Calculated properties

pre-perovskite PbTiO<sub>3</sub>, +1% (001) biaxial strain; DFT-PBEsol; lattice constant a 12.51 Å; c-axis lattice parameter 3.754 Å; theoretical density 6.851 g/cm3; mean nearest-neighbor separation 1.917 Å; smallest first-neighbour distance of titanium 1.772 Å; longest Ti–neighbour distance in the first coordination sphere 1.943 Å [measured: unstrained PbTiO3 (I4/m): a = 12.385, c = 3.82 Å (293 K, synchrotron powder diffraction); unstrained PbTiO3 (perovskite, P4mm): density = 8.014 g/cm³ (from unit-cell volume)]
18H-SiC (P3m1, No. 156); DFT-PBEsol; lattice constant a 3.080 Å; c-axis lattice parameter 45.36 Å; theoretical density 3.216 g/cm3; mean nearest-neighbor separation 1.886 Å; smallest first-neighbour distance of silicon 1.885 Å; longest Si–neighbour distance in the first coordination sphere 1.895 Å [measured: a = 3.073, c = 47.75 Å (α, 19-layer); SiC (α (6H), P63mc): density = 3.2 g/cm³]
La<sub>2</sub>NiO<sub>4</sub> (Fmmm, No. 69); DFT-PBEsol; lattice constant a 5.407 Å; unit cell dimension b 5.411 Å; c-axis lattice parameter 12.42 Å; theoretical density 7.323 g/cm3; mean nearest-neighbor separation 2.111 Å [measured: density = 7.02 g/cm³ (powder, 298 K, from literature cell parameters, X-ray density)]
4H-BaMnO3 (P63/mmc), -3% biaxial strain in the (11-20) plane; DFT-PBEsol (remark: not the ground state); lattice constant a 5.520 Å; c-axis lattice parameter 8.908 Å; theoretical density 6.623 g/cm3; mean nearest-neighbor separation 2.059 Å; smallest first-neighbour distance of manganese 1.871 Å; longest Mn–neighbour distance in the first coordination sphere 1.910 Å [measured: unstrained BaMnO3 (β, hexagonal, P63/mmc): a = 5.669, c = 9.375 Å (X-ray diffraction), density = 6.07 g/cm³ (pycnometry)]
H2Mg2SiO5 (Imm2), +1% biaxial strain in the (001) plane; DFT-r2SCAN; lattice constant a 8.555 Å; unit cell dimension b 10.83 Å; c-axis lattice parameter 5.016 Å; theoretical density 2.268 g/cm3; mean nearest-neighbor separation 1.463 Å; smallest first-neighbour distance of silicon 1.620 Å
monoclinic In<sub>2</sub>Ge<sub>2</sub>O<sub>7</sub>; DFT-PBEsol; lattice constant a 6.658 Å; unit cell dimension b 8.869 Å; c-axis lattice parameter 4.961 Å; theoretical density 5.644 g/cm3; mean nearest-neighbor separation 1.823 Å; β angle of the conventional unit cell 102.1 deg [measured: a = 6.647, b = 8.773, c = 4.918 Å (300 K, X-ray diffraction, on the paper's own axes)]
Fe<sub>2</sub>GaO<sub>4</sub> (Imma, No. 74), -1% (100) biaxial strain; DFT-PBEsol; lattice constant a 5.789 Å; unit cell dimension b 5.907 Å; c-axis lattice parameter 8.340 Å; theoretical density 5.715 g/cm3; mean nearest-neighbor separation 1.930 Å; smallest first-neighbour distance of oxygen 1.872 Å
Ni<sub>2</sub>AlAs (Pmn2<sub>1</sub>, No. 31), -0.8% (001) biaxial strain; DFT-PBE; lattice constant a 3.483 Å; unit cell dimension b 5.350 Å; c-axis lattice parameter 5.785 Å; theoretical density 6.756 g/cm3; mean nearest-neighbor separation 2.363 Å; smallest first-neighbour distance of aluminum 2.386 Å
Ta<sub>6</sub>CAsN<sub>4</sub> (Pm, No. 6), +2% uniaxial deformation along [100]; DFT-PBE; lattice constant a 5.557 Å; unit cell dimension b 5.995 Å; c-axis lattice parameter 5.460 Å; theoretical density 13.00 g/cm3; mean nearest-neighbor separation 2.131 Å; smallest first-neighbour distance of tantalum 2.030 Å
ordered NbAs<sub>0.5</sub>P<sub>0.5</sub> (Cm, No. 8), -1% uniaxial deformation along [100]; DFT-PBE; lattice constant a 11.95 Å; unit cell dimension b 3.409 Å; c-axis lattice parameter 6.854 Å; theoretical density 7.226 g/cm3; mean nearest-neighbor separation 2.557 Å; smallest first-neighbour distance of niobium 2.522 Å
ordered Ta<sub>0.25</sub>Nb<sub>0.75</sub>S<sub>2</sub> (P2/m, No. 10), +0.75% (001) biaxial strain; DFT-PBEsol; lattice constant a 6.258 Å; unit cell dimension b 3.318 Å; c-axis lattice parameter 11.01 Å; theoretical density 5.204 g/cm3; mean nearest-neighbor separation 2.423 Å; smallest first-neighbour distance of niobium 2.423 Å
protoenstatite (MgSiO<sub>3</sub>), +1.2% (001) biaxial strain; DFT (LDA); lattice constant a 9.319 Å; unit cell dimension b 8.724 Å; c-axis lattice parameter 5.243 Å; theoretical density 3.129 g/cm3; mean nearest-neighbor separation 1.698 Å; smallest first-neighbour distance of silicon 1.598 Å [measured: MgSiO3 (Pbcn): a = 9.257, b = 8.739, c = 5.319 Å (298 K, diffraction, on the paper's own axes); unstrained MgSiO3 (protoenstatite, Pbcn): density = 3.1 g/cm³ (theoretical (X-ray) density)]
ordered W<sub>0.25</sub>Mo<sub>0.75</sub>N (P3m1, No. 156), +0.8% (0001) biaxial strain; DFT (LDA); lattice constant a 2.841 Å; c-axis lattice parameter 22.44 Å; theoretical density 11.17 g/cm3; mean nearest-neighbor separation 2.139 Å; smallest first-neighbour distance of tungsten 2.115 Å; longest W–neighbour distance in the first coordination sphere 2.185 Å
WSeTe (P-6m2, No. 187), 0% unlike-species pairs, P-6m2 ordering; rev-vdW-DF2; lattice constant a 3.414 Å; c-axis lattice parameter 13.62 Å; theoretical density 9.429 g/cm3; mean nearest-neighbor separation 2.644 Å
MnFeNi<sub>6</sub> (Cmmm, No. 65), -1.5% (001) biaxial strain; DFT-PBEsol; lattice constant a 6.894 Å; unit cell dimension b 13.79 Å; c-axis lattice parameter 3.560 Å; theoretical density 9.085 g/cm3; mean nearest-neighbor separation 2.427 Å; smallest first-neighbour distance of manganese 2.446 Å
Pt4PbBi2Sb (Pmm2), -1.5% biaxial strain in the (001) plane; DFT-PBE; lattice constant a 4.299 Å; unit cell dimension b 5.483 Å; c-axis lattice parameter 7.713 Å; theoretical density 13.95 g/cm3; mean nearest-neighbor separation 2.790 Å; smallest first-neighbour distance of lead 2.908 Å
CoB (Pnma, No. 62); DFT (LDA); lattice constant a 5.038 Å; unit cell dimension b 3.032 Å; c-axis lattice parameter 3.856 Å; theoretical density 7.865 g/cm3; mean nearest-neighbor separation 1.939 Å; smallest first-neighbour distance of boron 1.833 Å [measured: a = 5.243, b = 3.037, c = 3.948 Å (diffraction, on the paper's own axes), density = 7.25 g/cm³ (orthorhombic)]
ZnSiO3 (R32); DFT-PBEsol; lattice constant a 4.916 Å; c-axis lattice parameter 12.77 Å; theoretical density 5.271 g/cm3; mean nearest-neighbor separation 1.838 Å; smallest first-neighbour distance of silicon 1.789 Å; longest Si–neighbour distance in the first coordination sphere 1.847 Å [measured: ZnSiO3 (amorphous): density = 3.86 g/cm³ (glass)]
Ga<sub>2</sub>Al<sub>2</sub>N<sub>3</sub>As (P3m1, No. 156); DFT-PBE; lattice constant a 3.321 Å; c-axis lattice parameter 11.38 Å; theoretical density 4.740 g/cm3; mean nearest-neighbor separation 2.014 Å; smallest first-neighbour distance of gallium 1.989 Å; longest Ga–neighbour distance in the first coordination sphere 2.015 Å
h-BN (P63/mmc), at 4 GPa; rev-vdW-DF2; lattice constant a 2.501 Å; c-axis lattice parameter 6.083 Å; theoretical density 2.502 g/cm3; mean nearest-neighbor separation 1.444 Å; smallest first-neighbour distance of boron 1.444 Å; longest B–neighbour distance in the first coordination sphere 1.444 Å [measured: BN (hexagonal (h-BN), P63/mmc) at ambient pressure: a = 2.504, c = 6.661 Å; BN (hexagonal, P63/mmc) at ambient pressure: density = 2.27 g/cm³ (theoretical density)]
cubic BaTiO3 (Pm-3m); DFT-PBE; lattice constant a 4.022 Å; theoretical density 5.954 g/cm3; mean nearest-neighbor separation 2.177 Å [measured: a = 4 Å (cubic perovskite, approximate), density = 6.02 g/cm³ (cubic)]
Co4HfZrSi4 (Cmmm), -1.5% biaxial strain in the (001) plane; DFT-PBEsol; lattice constant a 5.150 Å; unit cell dimension b 9.409 Å; c-axis lattice parameter 5.280 Å; theoretical density 8.020 g/cm3; mean nearest-neighbor separation 2.326 Å; smallest first-neighbour distance of cobalt 2.202 Å
Hf<sub>2</sub>TiVN<sub>4</sub> (P2/m, No. 10), -0.8% (001) biaxial strain; DFT-PBE; lattice constant a 5.276 Å; unit cell dimension b 3.106 Å; c-axis lattice parameter 5.440 Å; theoretical density 10.12 g/cm3; mean nearest-neighbor separation 2.175 Å; smallest first-neighbour distance of hafnium 2.211 Å
HfZrSe2Te2 (Pm), +1% uniaxial strain along [010]; PBE+D3(BJ); lattice constant a 6.351 Å; unit cell dimension b 3.837 Å; c-axis lattice parameter 6.565 Å; theoretical density 7.088 g/cm3; mean nearest-neighbor separation 2.734 Å; smallest first-neighbour distance of zirconium 2.677 Å
Ti<sub>2</sub>CN (Cmmm, No. 65); DFT-r2SCAN; lattice constant a 4.285 Å; unit cell dimension b 12.86 Å; c-axis lattice parameter 4.281 Å; theoretical density 5.144 g/cm3; mean nearest-neighbor separation 2.125 Å; smallest first-neighbour distance of nitrogen 2.130 Å
CsAuCuCl<sub>3</sub> (Ama2, No. 40), +1.6% uniaxial deformation along [100]; DFT-PBE; lattice constant a 6.028 Å; unit cell dimension b 13.98 Å; c-axis lattice parameter 9.192 Å; theoretical density 4.286 g/cm3; mean nearest-neighbor separation 2.551 Å; smallest first-neighbour distance of copper 2.262 Å
AuNiPdSn (P3m1, No. 156), -3% (11-20) biaxial strain; DFT-PBEsol; lattice constant a 3.950 Å; c-axis lattice parameter 4.978 Å; theoretical density 11.46 g/cm3; mean nearest-neighbor separation 2.481 Å; smallest first-neighbour distance of gold 2.462 Å; longest Au–neighbour distance in the first coordination sphere 2.832 Å
Ba<sub>4</sub>RuCoO<sub>8</sub> (Cmmm, No. 65); PBE+U; lattice constant a 5.821 Å; unit cell dimension b 13.06 Å; c-axis lattice parameter 5.814 Å
ordered PtTe<sub>0.5</sub>Se<sub>1.5</sub> (P2/m, No. 10), +2% (001) biaxial strain; r2SCAN+D3(BJ); lattice constant a 6.735 Å; unit cell dimension b 3.891 Å; c-axis lattice parameter 10.00 Å; theoretical density 9.565 g/cm3; mean nearest-neighbor separation 2.562 Å; smallest first-neighbour distance of platinum 2.524 Å
HfTi<sub>2</sub>V<sub>3</sub>N<sub>6</sub> (C2/m, No. 12), -2% uniaxial deformation along [001]; DFT-r2SCAN; lattice constant a 9.821 Å; unit cell dimension b 3.015 Å; c-axis lattice parameter 8.319 Å; theoretical density 7.561 g/cm3; mean nearest-neighbor separation 2.039 Å; smallest first-neighbour distance of titanium 2.037 Å
MnBiS<sub>2</sub>Cl (C2/m, No. 12), +3% (001) biaxial strain; DFT-PBEsol; lattice constant a 12.62 Å; unit cell dimension b 3.950 Å; c-axis lattice parameter 8.983 Å; theoretical density 5.393 g/cm3; mean nearest-neighbor separation 2.542 Å; smallest first-neighbour distance of bismuth 2.619 Å
Tb6Co5In2Ga15 (C2/m); DFT-PBE; lattice constant a 15.63 Å; unit cell dimension b 4.251 Å; c-axis lattice parameter 15.58 Å; β angle of the conventional unit cell 102.9 deg